Calculated properties

Within DFT-r2SCAN, MgCdZn2Te2S2 (Cm) is found to have a mean atomic volume of 26 Å³ per atom. Sc3AlN4 (I4/mmm) (+1% biaxial strain in the (001) plane) was studied in DFT-HSE06, where its mean atomic volume equals 11 Å³ per atom. Within DFT-PBEsol, Sr6Al4As5P3 (P1) is found to have a mean atomic volume of 26 Å³ per atom. SrSc2O4 (Ama2) (+1% biaxial strain in the (010) plane) was studied in DFT-PBEsol, where its mean atomic volume equals 17 Å³ per atom. Measurements on Sr3V2O8 (R-3m) find a volume of 14.10 Å³/atom (diffraction). Within r2SCAN+D3(BJ)-ATM, palmierite-type strontium orthovanadate is found to have a mean atomic volume of 14 Å³ per atom. K2PtTe2 (Immm) was studied in PET-OMAD-S (machine-learned potential), where its mean atomic volume equals 32 Å³ per atom. Measurements on unstrained Pt (Fm-3m) find a volume of 15.09 Å³/atom (diffraction). Within OFR2, fcc platinum (+3% uniaxial strain along [001]) is found to have a mean atomic volume of 15 Å³ per atom. CsTlHfF6 (P312) was studied in vdW-DF3-opt2, where its mean atomic volume equals 23 Å³ per atom. Within DFT-r2SCAN, K3TlF4 (Pm-3m) is found to have a mean atomic volume of 20 Å³ per atom. TlSiO3 (P-31m) was studied in DFT-PBEsol, where its mean atomic volume equals 15 Å³ per atom. CdHg3Te4 (R3m) (at 2 GPa) was studied in Stillinger-Weber (force field), where its mean atomic volume equals 32 Å³ per atom. Within DFT-r2SCAN, BaPt2As (I-42d) (-1% uniaxial strain along [110]) is found to have a mean atomic volume of 28 Å³ per atom. Mo2PtCo (Pmm2) was studied in DFT-r2SCAN, where its mean atomic volume equals 14 Å³ per atom. Hf3S4Te2 (C2/m) (-2% biaxial strain in the (100) plane) was studied in rVV10, where its mean atomic volume equals 26 Å³ per atom. Ta2MoAu (Fm-3m) was studied in sX-LDA, where its mean atomic volume equals 17 Å³ per atom. In the lab, CsSnCl3 (Pm-3m) shows a volume of 33.35 Å³/atom (diffraction). cesium tin chloride (CsSnCl3) (Pnma) was studied in PET-OMAD-S+D3(BJ) (machine-learned potential), where its mean atomic volume equals 29 Å³ per atom.